Computed values

ZrTi₃O₈ (Pmmm) by GFN1-xTB (tight binding) → volume 9.9 Å³/atom
SnSi2Ge3 (Cc) by PBEsol → electron band mass 0.26 m_e
β-lead fluoride by PBEsol → wavenumber of the lowest-lying optical phonon at the Brillouin zone centre (negative if imaginary) 104.5 cm⁻¹
CuAu-ordered InGaP₂ (P-4m2), -0.75% uniaxial strain along [110] by PET-OMat-S (machine-learned potential) → total energy per atom referenced to zero strain 0.247 meV per atom, uniaxial stress σ (positive in tension) -0.467 GPa
ZrTaC₂ (R-3m) by PBEsol (remark: doubtful) → lattice constant c 15.80 Å
Ta₂NbN₃ (P-6) by PET-OMat-S (machine-learned potential) → elastic stiffness constant C44 188.4 GPa
TaNbCN (Cm), -1.2% uniaxial strain along [010] by MACE-MPA-0 (machine-learned potential) → total energy per atom referenced to zero strain 2.280 meV per atom, uniaxial stress σ (positive in tension) -5.504 GPa
HgSiNAs (P3m1) by PBE → wavenumber of the lowest-lying optical phonon at the Brillouin zone centre (negative if imaginary) 51.66 cm⁻¹
W₂MoCrN₄ (P-3m1), -2% uniaxial strain along [0001] by vdW-DF-cx (remark: doubtful) → computed band gap 0.00 eV
PbSnO₂ (Pma2) by rev-vdW-DF2 → cell length a 4.614 Å, b-axis length 5.563 Å, lattice constant c 5.853 Å, ρ 7.913 g/cc, average nearest-neighbor distance 2.169 Å
InAl₃N₄ (P3m1) by r2SCAN → hole effective mass m_h* harmonically averaged over directions 0.744 m_e
rock-salt strontium oxide by PBE+D3 → computed band gap 3.27 eV [observed: band gap = 6.1 eV (rocksalt, powder, O K-edge XES and XAS)]
CdZnSSe (P3m1) by LDA → wavenumber of the lowest-lying optical phonon at the Brillouin zone centre (negative if imaginary) 44.07 cm⁻¹
Chevrel-phase Mo₆PbS₈ by AM05 → computed band gap 0.00 eV
Rb₄Pd₃Ni₃S₈ (C2), +1% biaxial strain in the (001) plane by r2SCAN → distance from Pd to its farthest first-shell neighbor 2.366 Å, (001) out-of-plane strain -0.721 %
Ruddlesden–Popper Sr₂FeO₃F, spins ferromagnetic by r2SCAN → highest spin magnetic moment among all atomic sites 3.896 μB
Ru₂Co₂NiSi₁₀ (R3m) by SCAN (remark: doubtful: it includes the strain energy of another functional's geometry) → formation energy per atom -0.36 eV/atom
WMoS4, sheet, +3% uniaxial strain in its plane, at right angles to a shortest lattice vector by Stillinger-Weber (force field) (remark: without LO-TO splitting) → highest Γ-point phonon frequency 498 cm⁻¹
Zn₂SSe (R3m) by PBE → ΔE (vs. P3m1 phase) -1.22 meV per atom
Ni₂SiAl (P4/mmm), on the lattice of Ni2GaAl by LDA → magnetic moment 0.00 μB per atom
TiMoN₂ (R-3m), at 12 GPa by r2SCAN → DOS near E_F (about ±0.2 eV) 0.485 states/eV per atom, average Fermi velocity 5.742 10⁵ m/s
Ga4TeSeS2 (P3m1), +1% uniaxial strain along [1-100] by PET-OMAD-S+D3(BJ) (machine-learned potential) → total energy per atom referenced to zero strain 0.570 meV per atom, uniaxial stress σ (positive in tension) 0.835 GPa
Fe12Pt3Pd (I4/mmm) by MACE-MPA-0 (machine-learned potential) → formation energy per atom -0.04 eV/atom
B3 aluminum antimonide, on the lattice of GaSb by PBE → average nearest-neighbor distance 2.689 Å, mean distance d_avg of the 4 nearest atoms from the Al site 2.689 Å